Simulation summary

With HSE06 hybrid DFT, we obtain for Pt4Ir (space group I4/m, tetragonal) (ε_[110] = -1%, uniaxial) a volume of 14.9 Å³ per atom.

With r2SCAN meta-GGA, we obtain for CsI (space group P63/mmc) a volume of 73.8 Å³ per atom. Measurements on CsI (Pm-3m) find a volume of 47.62 Å³/atom (diffraction).

With SevenNet-l3i5 (machine-learned potential), we obtain for aluminium sulphide (Al2S3) (space group Imm2, orthorhombic) a volume of 22.3 Å³ per atom.

Calculations on Ga2InAs3 (space group C222_1, orthorhombic) with PET-OMat-S (machine-learned potential) yield a volume of 25.7 Å³ per atom.

With r²SCAN+D3(BJ), we obtain for HgCd2MgTe4 (space group P-42m, tetragonal) (pressurized to 4 GPa) a volume of 31.6 Å³ per atom.

Calculations on NiPd2Ta (space group P4/mmm, tetragonal) with HSE06 hybrid DFT yield a volume of 14.3 Å³ per atom.

Calculations on ZrSn2Se4Te2 (space group P3m1) (+0.75% biaxial strain in the (0001) plane) with DFT-LDA yield a volume of 26.4 Å³ per atom.

Calculations on BiScKCsTe4 (space group P2/m, monoclinic) with r²SCAN+D3(BJ) yield a volume of 36.2 Å³ per atom.